DFT results

When intermetallic NbNi12Ga3 (P4/mmm) is calculated with r2SCAN meta-GGA, the enthalpy of formation is -0.3 eV per atom.

When ordered NbAs0.5P0.5 (Imm2) is calculated with r2SCAN meta-GGA, the enthalpy of formation is -0.9 eV per atom.

We ran r2SCAN+U on NiTiO3 (P1) and found that its enthalpy of formation is -2.5 eV per atom. As measured, NiTiO3 (R-3) has a formation enthalpy of -1202 kJ/mol (298 K, Kubaschewski's thermochemical tables).

We ran r2SCAN meta-GGA on intermetallic Sr2Ni5Sn4 (C2/m) and found that its enthalpy of formation is -0.3 eV per atom.

When LaVGe3 (P63/mmc) is calculated with r2SCAN meta-GGA, the enthalpy of formation is -0.6 eV per atom.

We ran r2SCAN meta-GGA on the palladium platinum aluminum silicide Pd3PtAl3Si (R3) and found that its enthalpy of formation is -0.9 eV per atom.

When LaY2Co9 (R-3m) is calculated with r2SCAN meta-GGA, the enthalpy of formation is 0.0 eV per atom.

When intermetallic Y3Au2Al9 (Immm) is calculated with r2SCAN meta-GGA, the enthalpy of formation is -0.6 eV per atom.

When the scandium chromium niobium oxide ScCrNbO6 (P-31c) is calculated with r2SCAN+U, the enthalpy of formation is -2.9 eV per atom.

We ran r2SCAN meta-GGA on the barium magnesium chromium hydride BaMg2CrH8 (P-3m1) and found that its enthalpy of formation is -0.3 eV per atom.

When CdCoIO6 (P312) is calculated with r2SCAN meta-GGA, the enthalpy of formation is -0.9 eV per atom.

When La2Pt6SiB (I4mm) is calculated with r2SCAN meta-GGA, the enthalpy of formation is -1.1 eV per atom.

We ran r2SCAN+rVV10 on FeN2F2 (C2/m) and found that its enthalpy of formation is -1.4 eV per atom.

We ran r2SCAN meta-GGA on ZrTa2Ir2Ga2 (R-3m) and found that its enthalpy of formation is -0.6 eV per atom.

When intermetallic NbMo (Pm-3m) is calculated with r2SCAN meta-GGA, the enthalpy of formation is -0.1 eV per atom.

We ran r2SCAN+U on Li3Ni(BO3)2 (P-1) and found that its enthalpy of formation is -2.2 eV per atom.

We ran r2SCAN+rVV10 on C2H5N3O4S2 (P212121) and found that its enthalpy of formation is -0.6 eV per atom.

We ran r2SCAN meta-GGA on intermetallic ZrCu2 (I4/mmm) and found that its enthalpy of formation is -0.1 eV per atom.

When the manganese boride MnB (Cmcm) is calculated with r2SCAN meta-GGA, the enthalpy of formation is -0.5 eV per atom. Experimentally, MnB (orthorhombic, Pnma) has a formation enthalpy of -75.3 kJ/mol (298.15 K).

We ran r2SCAN+U on the copper chromium fluoride Cu3CrF8 (C2) and found that its enthalpy of formation is -2.1 eV per atom.

We ran r2SCAN meta-GGA on intermetallic CuAg3Zn4 (P4/mmm) and found that its enthalpy of formation is 0.0 eV per atom.

We ran r2SCAN meta-GGA on intermetallic BaSr5Ag6 (Cmmm) and found that its enthalpy of formation is -0.2 eV per atom.

We ran r2SCAN meta-GGA on FePd14Al (P4/mmm) and found that its enthalpy of formation is -0.2 eV per atom.

We ran r2SCAN meta-GGA on the rubidium strontium protactinium oxide Rb2SrPa2O7 (I4/mmm) and found that its enthalpy of formation is -3.3 eV per atom.

We ran r2SCAN meta-GGA on the hafnium aluminum oxide Hf3AlO (Cmcm) and found that its enthalpy of formation is -1.3 eV per atom.

When Bi4MgO8 (P-1) is calculated with r2SCAN meta-GGA, the enthalpy of formation is -1.4 eV per atom.

We ran r2SCAN meta-GGA on PtHg2 (P4/mmm) and found that its enthalpy of formation is -0.1 eV per atom. In experiments on PtHg2 (P4/mmm), the formation enthalpy is -5.5 kcal/mol.

When Hf4C2N (C2/m) is calculated with r2SCAN meta-GGA, the enthalpy of formation is -1.1 eV per atom.

We ran r2SCAN meta-GGA on intermetallic Ba8RhPd3 (C222) and found that its enthalpy of formation is -0.4 eV per atom.

We ran r2SCAN+rVV10 on C8H12Cl4FeN6 (P-1) and found that its enthalpy of formation is -0.3 eV per atom.

When intermetallic Ce3Pt3Bi4 (I-43d) is calculated with r2SCAN+rVV10, the enthalpy of formation is -1.0 eV per atom.

When the nickel iron germanide Ni2FeGe (F-43m) is calculated with r2SCAN meta-GGA, the enthalpy of formation is -0.1 eV per atom. Experimentally, Ni2FeGe (alloy, Pm-3m) has a formation enthalpy of -103.2 kJ/mol (high-temperature direct reaction calorimetry).